Formula, Space group, System, Functional, Calculated Eg^dir [eV], expt.
PdPbF6, R-3, "+2% biaxial strain in the (0001) plane, other dimensions held", SG4, 1.885, -
InAl3P2As2, Amm2, -, AK13, 2.260, -
Zn2STe, R3m, -, DFT-PBEsol, 0.281, -
RbKHgO2, I4mm, -, DFT-HSE06, 3.522, -
CdGeP2, P-4m2, -, DFT-HSE06, 0.499, "CdGeP2 (chalcopyrite, I-42d): band gap = 1.8 eV (298 K)"
ZnK2O2, I4/mmm, -, DFT (LDA), 1.946, -
GaInCu2Se4, I-4, -, TASK, 2.238, -
wurtzite boron phosphide, P63mc, "uniaxial strain ∥ [0001]: -3.6%, transverse dimensions constant", HISS, 3.838, "BP (F-43m): smallest direct gap = 4.25 eV (film, photo- and electroreflectance)"
MgCaBa2C4O12, Pm, -, DFT-r2SCAN, 5.372, -
Sb2Se2Te, R3m, uniaxial strain ∥ [0001]: -0.5%, HSE06+D3(BJ), 0.420, -
BaGe2Br6, C2/m, fixed PbGe2Br6 cell, DD-RSH-CAM, 4.005, -
Zn5S3Te2, C2, uniaxial strain ∥ [010]: +3%, r2SCAN+SOC, 1.775, -
alpha-quartz silica, P3221, "[1-100], [0001] shear strain component = +2.25%", DFT (LDA), 6.036, "unstrained SiO2 (P42/mnm): optical gap = 8.75 eV (single crystal, 290 K, optical absorption threshold)"
ZnCdMgSe3, P63mc, -, N12-SX, 2.168, -
chalcopyrite silver gallium telluride, -, under biaxial strain of +3% in the (110) plane, DD-r2SCANH, 1.099, "unstrained AgGaTe2 (chalcopyrite, I-42d): band gap = 1.32 eV (298 K, direct)"
ZrCa2GeN4, P2/m, P = 4 GPa, evGW0@PBEsol, 1.620, -